Ca$_{3}$AsCl$_{3}$ in Pm-3m, cubic by HSE06 hybrid DFT → calculated bandgap energy 2.73 eV
molybdenum chromium aluminum boride (MoCrAl$_{2}$B$_{2}$) in Amm2, orthorhombic by r2SCAN meta-GGA → calculated bandgap energy 0.00 eV
tin fluoride (SnF$_{3}$) in R-3, rhombohedral by HSE06 hybrid DFT → calculated bandgap energy 4.48 eV
Re-Os-Pt compound Re$_{2}$Os$_{2}$Pt in R-3m, rhombohedral by r2SCAN meta-GGA → calculated bandgap energy 0.00 eV
KNa3Th2P4 in P-3m1 by r2SCAN meta-GGA → calculated bandgap energy 1.50 eV
lithium nickel oxide (Li$_{2}$NiO$_{3}$) in C2/m, monoclinic by GW (G0W0@r2SCAN) → calculated bandgap energy 2.46 eV
Pt-In compound PtIn$_{2}$ in I4/mcm, tetragonal by DFT (PBE) → calculated bandgap energy 0.00 eV
lithium barium arsenide (Li$_{4}$Ba$_{3}$As$_{4}$) in Immm, orthorhombic by r2SCAN+rVV10 → calculated bandgap energy 0.20 eV
Ca$_{2}$P$_{2}$Se$_{6}$ in P2$_{1}$/c, monoclinic by r2SCAN+rVV10 → calculated bandgap energy 2.32 eV
lithium gallium iodide (LiGaI$_{2}$) in I4$_{1}$/amd, tetragonal by HSE06 hybrid DFT → calculated bandgap energy 2.33 eV
Tl$_{3}$OBr in P6$_{3}$/mmc, hexagonal by HSE06+D3 → calculated bandgap energy 1.78 eV
NaTaO2 in P63/mmc by HSE06 hybrid DFT → calculated bandgap energy 2.42 eV
Li$_{2}$SO$_{4}$ in Fd-3m, cubic by r2SCAN meta-GGA → calculated bandgap energy 6.42 eV
indium gallium sulfide (InGaS$_{3}$) in P-1, triclinic by HSE06 hybrid DFT → calculated bandgap energy 3.07 eV [experiment: InGaS3 (P61): band gap 2.73 eV (imaging spectroscopic ellipsometry)]
TiTcP in P-62m by DFT (PBE) → calculated bandgap energy 0.00 eV
Ag3PaTe4 in P-43m by r2SCAN+rVV10 → calculated bandgap energy 0.54 eV
CuAu-ordered Ga$_{2}$AsP in P-4m2, tetragonal by HSE06 hybrid DFT → calculated bandgap energy 1.87 eV [experiment: GaP0.5As0.5 (alloy, F-43m): band gap 2.05 eV]
PbBrCl in Pnma, orthorhombic by HSE06 hybrid DFT → calculated bandgap energy 4.35 eV
dysprosium iridium germanide (DyIrGe$_{2}$) in Immm, orthorhombic by r2SCAN meta-GGA (remark: 4f levels left out) → calculated bandgap energy 0.00 eV
ferroelectric NbLiO$_{3}$ in R3c, rhombohedral by HSE06 hybrid DFT → calculated bandgap energy 5.03 eV [experiment: band gap 4.0 eV (approximate)]
α-SrCN$_{2}$ by HSE06 hybrid DFT → calculated bandgap energy 4.90 eV
Be$_{4}$Sr$_{3}$N$_{4}$Te in P4/nbm, tetragonal by DD-r2SCANH with spin-orbit coupling → calculated bandgap energy 2.62 eV
LaTeS in Cmce by HSE06 hybrid DFT → calculated bandgap energy 1.13 eV
Li$_{2}$SeO$_{4}$ in Fddd, orthorhombic by r2SCAN+D4 → calculated bandgap energy 4.60 eV